Calculated properties

VGeSn [Fdd2] was studied in rVV10, where its magnetization M equals 0.21 Bohr magnetons per atom. Co1 Rh3 Ru2 [P3m1] was studied in PBEsol, where its magnetization M equals 0.25 Bohr magnetons per atom. As measured, Fe1 Ni2 (alloy, Fm-3m) has a saturation moment per atom of 1.444 μB (2 K, SQUID). Fe1 Ni2 [P2/m] was studied in r2SCAN, where its magnetization M equals 1.42 Bohr magnetons per atom. Within PBEsol, Li2 Mn1 O2 (0001) [P-3m1] (5.2 Å film) is found to have a magnetization M of 1.00 Bohr magnetons per atom. Within LDA, a thin (001)-oriented layer of Fe (about 10 Å thick, with Ru for the outermost Fe) is found to have a magnetization M of 1.79 Bohr magnetons per atom. A thin (0001)-oriented layer of Co (about 10 Å thick, with Ni for the outermost Co) was studied in PBEsol, where its magnetization M equals 1.26 Bohr magnetons per atom. γ′-TiCo3 (111) (8.2 Å film) was studied in r2SCAN (remark: doubtful), where its magnetization M equals 0.75 Bohr magnetons per atom. A sheet of VSn4S10 [C2/m] (2 layers) was studied in LDA, where its magnetization M equals 0.07 Bohr magnetons per atom. Within vdW-DF-cx, Co2 Fe1 Pd5 [Pm] is found to have a magnetization M of 1.03 Bohr magnetons per atom. In the lab, FeGe (B20, P213) shows a saturation moment per atom of 0.5 μB (bulk, field-saturated helimagnet). hexagonal FeGe [P6/mmm] was studied in LDA, where its magnetization M equals 0.60 Bohr magnetons per atom. Nb1 O8 Ta1 V2 [Pm] was studied in PBE, where its magnetization M equals 0.33 Bohr magnetons per atom. Within PBEsol, Cr1 Pt1 Sb2 (10-10) [P-3m1] (7.1 Å film) is found to have a magnetization M of 0.80 Bohr magnetons per atom. Within PBE, Co1 Fe3 Ni1 Pd1 (010) [Amm2] (7.4 Å film) is found to have a magnetization M of 1.88 Bohr magnetons per atom. Within PBE, rock-salt MnO (110) [Fm-3m] (4.7 Å film) (remark: not the ground state) is found to have a magnetization M of 2.31 Bohr magnetons per atom. Within LDA, rutile CrO2 (100) [P4_2/mnm] (4.4 Å film) is found to have a magnetization M of 0.67 Bohr magnetons per atom. As measured, Fe0.5Ni0.5 (alloy, Fm-3m) has a saturation moment per atom of 1.56 μB (single crystal, 300 K, disordered, volume magnetization). Within PBEsol, Fe1 Ni1 [R-3m] is found to have a magnetization M of 1.57 Bohr magnetons per atom. In the lab, MnAlGe (P4/nmm) shows a net moment of 0.567 μB/atom (extrapolated to 0 K, by magnetisation measurements, on a single crystal). Within LDA, C38-type MnAlGe is found to have a magnetization M of 0.67 Bohr magnetons per atom. Experiment gives PtFe (P4/mmm) a net moment of 1.7 μB/atom. L10 PtFe [P4/mmm] was studied in PBE, where its magnetization M equals 1.61 Bohr magnetons per atom. Within LDA, L12 Fe3Ga is found to have a magnetization M of 1.61 Bohr magnetons per atom. Within PW91, the (11-20) surface of CoCu [P-6m2] (8.6 Å film) is found to have a magnetization M of 0.76 Bohr magnetons per atom. The (110) surface of Co3Pd [Pmmm] (6.2 Å film) was studied in PBE, where its magnetization M equals 1.44 Bohr magnetons per atom. Co3 Ni2 Ru1 (11-20) [P3m1] (6.3 Å film) was studied in PBEsol, where its magnetization M equals 1.12 Bohr magnetons per atom. Co1 Ni1 (10-10) [R-3m] (5.6 Å film) was studied in PBEsol (remark: doubtful), where its magnetization M equals 1.24 Bohr magnetons per atom. CePtSi2 [Cmcm] was studied in PBE, where its magnetization M equals 0.09 Bohr magnetons per atom. Within PBE, a (110) film of CoFe (about 8 Å thick) is found to have a magnetization M of 2.26 Bohr magnetons per atom. NiAs-type CrSb (11-20) (8.0 Å film) was studied in r2SCAN, where its magnetization M equals 1.56 Bohr magnetons per atom. A two-dimensional crystal of Ag2 Cl6 Re1 [R-3] (2 layers) was studied in PBE, where its magnetization M equals 0.33 Bohr magnetons per atom. O4 Pt1 Ru1 (100) [Cmmm] (12.9 Å film) was studied in PBE, where its magnetization M equals 0.12 Bohr magnetons per atom. Within rev-vdW-DF2, Ag2 Cr3 S2 Se4 Te1 [P3] is found to have a magnetization M of 0.17 Bohr magnetons per atom. Within LDA, Ag1 Co1 [P4/mmm] is found to have a magnetization M of 0.83 Bohr magnetons per atom. Within PBEsol, Co2 Fe1 Ni3 [P4mm] is found to have a magnetization M of 1.27 Bohr magnetons per atom. Within PBEsol, B27 FeB (001) (6.0 Å film) is found to have a magnetization M of 0.91 Bohr magnetons per atom.